{"compound": "RhTeBr", "space_group": "P3m1", "method": "vdW-DF", "C33 [GPa]": 23.76, "C44 [GPa]": 6.32, "VRH Poisson's ratio": 0.294}
{"compound": "In1 O4 W1", "space_group": "No. 65", "system": "under uniaxial strain of +2% in the [010] direction", "method": "DFT-PBEsol", "electronic density of states near the Fermi level (within about 0.2 eV) [states/eV per atom]": 0.229, "E(ε) − E(0) [meV atom⁻¹]": 3.602, "axial stress under uniaxial loading (tensile positive) [GPa]": 4.923}
{"compound": "Hf4 La1 O14 Y3", "space_group": "No. 166", "system": "(0001) biaxial strain, ε = -1.5%", "method": "TPSSh", "calculated Eg [eV]": 4.6}
{"compound": "Cd1 Cs1 Mg3 P3", "space_group": "No. 25", "method": "DFT (LDA)", "average electron effective mass [m_e]": 0.32}
{"compound": "Hf1 Mo1 Te6 Zr1", "space_group": "No. 156", "method": "r2SCAN+rVV10", "ρ [g/cm³]": 7.267, "⟨dNN⟩ [Å]": 2.840, "a-axis lattice constant [Å]": 3.845, "lattice parameter c [Å]": 20.19, "mean distance between the molybdenum site and the 6 closest atoms [Å]": 2.780}
{"compound": "CuFeS2 (copper iron disulfide)", "space_group": "No. 115", "system": "constrained to the CuAlS2 lattice", "experiment": "unstrained CuFeS2 (chalcopyrite, I-42d): band gap 0.53 eV", "method": "r2SCAN+SOC", "calculated Eg [eV]": 0.0}
{"compound": "lithium niobate-type magnesium titanium trioxide", "system": "(0001) biaxial strain, ε = -1%", "experiment": "unstrained MgTiO3 (R-3): volume 10.25 Å³/atom (diffraction)", "method": "DFT-PBEsol", "V/N [Å³/atom]": 10}
{"compound": "Co2 Fe1 Ni1", "space_group": "No. 119", "method": "DFT-PBEsol", "V/N [Å³/atom]": 11}